At the PET-MAD-S 1.6 (machine-learned potential) level, BaSrGe₂Se₄ (P2/m) shows a volume of 28.1 Å3/atom.

At the r2SCAN level, CsMg₄SbAs₂ (P4/mmm) (-1% biaxial strain in the (100) plane) shows a volume of 28.4 Å3/atom.

According to r2SCAN, Ti₂Nb₄Ni₉ (C2/m) has a volume of 13.1 Å3/atom.

According to EAM (force field), Pd₂Cu₂Ag₃ (Cm) (+2% biaxial strain in the (010) plane) has a volume of 15.1 Å3/atom.

At the HSE06 level, Cs₃SO₄H (P4̄3m) (-1% uniaxial strain along [111]) shows a volume of 24.0 Å3/atom.

At the PET-OMAD-S (machine-learned potential) level, Ga2Al3Sb5 (Cm) shows a volume of 28.9 Å3/atom.

According to r2SCAN, CrRh4CuAl2 (P4/mmm) has a volume of 13.2 Å3/atom.

According to PBEsol, CrTiF₆ (R3̄) has a volume of 12.7 Å3/atom.

According to rev-vdW-DF2, HfTi₂Te₆ (P3̄1m) (+1.2% biaxial strain in the (0001) plane) has a volume of 28.1 Å3/atom.

According to SevenNet-l3i5 (machine-learned potential), Sr₂ZrSnO₆ (Pmm2) has a volume of 14.4 Å3/atom.

At the PET-OMat-S (machine-learned potential) level, CoNiCu₆ (Cmmm) shows a volume of 11.6 Å3/atom.

At the PET-OMat-S+D3(BJ) (machine-learned potential) level, C₆H₆N₄O₂ (P1̄) shows a volume of 9.2 Å3/atom. Measurements on it find a volume of 9.31 Å³/atom (153 K, diffraction).

According to r²SCAN+rVV10, Mn3FeSn2F12 (C2) has a volume of 14.6 Å3/atom.

At the PBEsol level, Ru₄CuAl₅ (P4/mmm) (+3% uniaxial strain along [100]) shows a volume of 13.3 Å3/atom.

According to SevenNet-l3i5 (machine-learned potential), potassium aluminate (P6₃/mmc) has a volume of 11.5 Å3/atom. Experimentally, KAlO2 (Pbca) has a volume of 14.35 Å³/atom (diffraction).

According to PET-OMat-S (machine-learned potential), In₂CrTeO₈ (Cmmm) has a volume of 12.2 Å3/atom.